1. CHf$_{3}$O$_{2}$ [No. 71]: SCAN density of electronic states g(E) within roughly 0.2 eV on either side of the Fermi level 0.278 states/eV per atom
2. In [I4/mmm]: DFT-r2SCAN density of electronic states g(E) within roughly 0.2 eV on either side of the Fermi level 0.408 states/eV per atom, mean magnitude of the group velocity on the Fermi surface 16.48 10⁵ m/s, Drude ħω_p (rms average over x, y and z) 10.64 eV, intraband plasma frequency ω$_{p}$ (E ∥ ab) 10.59 eV, Drude plasma frequency for light polarized along c 10.75 eV, direction-averaged ρλ 7.367 10⁻¹⁶ Ω m² [experimental value: plasma energy = 10.9 eV (unrestricted Drude plus two-Lorentz fit)]
3. AlScZn$_{2}$ [No. 123]: OFR2 density of electronic states g(E) within roughly 0.2 eV on either side of the Fermi level 0.582 states/eV per atom, mean magnitude of the group velocity on the Fermi surface 5.693 10⁵ m/s
4. NbPtSe$_{4}$ [No. 10], in the ZrNbSe$_{4}$ lattice: HSE06+D3(BJ) density of electronic states g(E) within roughly 0.2 eV on either side of the Fermi level 0.419 states/eV per atom
5. NbPd$_{2}$ [No. 71]: DFT-r2SCAN density of electronic states g(E) within roughly 0.2 eV on either side of the Fermi level 0.589 states/eV per atom, mean magnitude of the group velocity on the Fermi surface 5.709 10⁵ m/s, Drude ħω_p (rms average over x, y and z) 5.997 eV, direction-averaged ρλ 8.491 10⁻¹⁶ Ω m²
6. Hf4ZnAlO2 [P-6m2]: DFT (LDA) density of electronic states g(E) within roughly 0.2 eV on either side of the Fermi level 0.753 states/eV per atom
7. ScAgCuIn [F-43m]: SG4 density of electronic states g(E) within roughly 0.2 eV on either side of the Fermi level 0.379 states/eV per atom, mean magnitude of the group velocity on the Fermi surface 5.958 10⁵ m/s
8. TaW2B6 [R-3m]: HISS density of electronic states g(E) within roughly 0.2 eV on either side of the Fermi level 0.227 states/eV per atom
9. Cu$_{4}$LaY [No. 216]: DFT-HSE06 density of electronic states g(E) within roughly 0.2 eV on either side of the Fermi level 0.802 states/eV per atom
10. Cu$_{2}$S$_{4}$V [No. 111]: DFT-PBEsol density of electronic states g(E) within roughly 0.2 eV on either side of the Fermi level 0.768 states/eV per atom
11. Heusler Co$_{2}$MnSi [No. 225], ε$_{biax}$ = +1% in the (001) plane: PBEsol+SOC density of electronic states g(E) within roughly 0.2 eV on either side of the Fermi level 0.305 states/eV per atom, maximum site-projected spin moment 2.956 μB, largest single-atom μ$_{orb}$ (magnitude) 0.027 μB [experimental value: unstrained Co2MnSi (L21, Fm-3m): ordered moment = 3.6 μB (for Mn)]
12. AgCu$_{2}$NaSe$_{2}$ [No. 164]: DFT-PBEsol density of electronic states g(E) within roughly 0.2 eV on either side of the Fermi level 0.045 states/eV per atom, Voigt–Reuss–Hill shear modulus 16.25 GPa, Hill-averaged Young's modulus 44.22 GPa, elastic constant C$_{11}$ 116.7 GPa, elastic constant C$_{12}$ 66.57 GPa, elastic constant C$_{13}$ 32.57 GPa